DFT results

Crystal; Symmetry; Case; Theory; Remark; Highest-frequency Γ mode without LO–TO splitting [cm^-1]; experimental value
rutile TiO2; -; (001) in-plane biaxial strain of +0.75%; SevenNet-l3i5 (machine-learned potential); without LO-TO splitting; 746; unstrained TiO2 (rutile, P42/mnm): highest zone-centre phonon 826 cm⁻¹ (Raman)
Cu2ClI; P4mm, no. 99; -; PBE+D3(BJ); without LO-TO splitting; 203; -
O3-NaCoO2; -; under 10 GPa; GGA-PBE; without LO-TO splitting; 593; NaCoO2 (R-3m) at ambient pressure: highest zone-centre phonon 586 cm⁻¹ (powder, Raman scattering)
Ga2PAs; P3m1, no. 156; -; r²SCAN+D4; without LO-TO splitting; 379; -
Mo3RuNi2Si3; P3m1, no. 156; -; SevenNet-l3i5 (machine-learned potential); without LO-TO splitting; 382; -
RuCoSi4; P4/mmm, no. 123; -; SevenNet-0 (machine-learned potential); without LO-TO splitting; 344; -
HfNb2TaC4; R3m, no. 160; -; PET-OMat-S (machine-learned potential); without LO-TO splitting; 668; -
GaAlSb2; Pmn2_1, no. 31; -; GGA-PBE; without LO-TO splitting; 313; -
ZrSi3; I4/mmm, no. 139; -; PET-MAD-S 1.6 (machine-learned potential); without LO-TO splitting; 341; -
rock-salt MgS; Fm-3m; -; GGA-PBE; without LO-TO splitting; 227; highest zone-centre phonon 240 cm⁻¹ (infrared spectroscopy)
PbBiInTe4; I-4m2, no. 119; -; MACE-MPA-0 (machine-learned potential); without LO-TO splitting; 143; -
Zr2CN; P4/mmm; on the lattice of Ti2CN; GGA-PBEsol; without LO-TO splitting; 736; -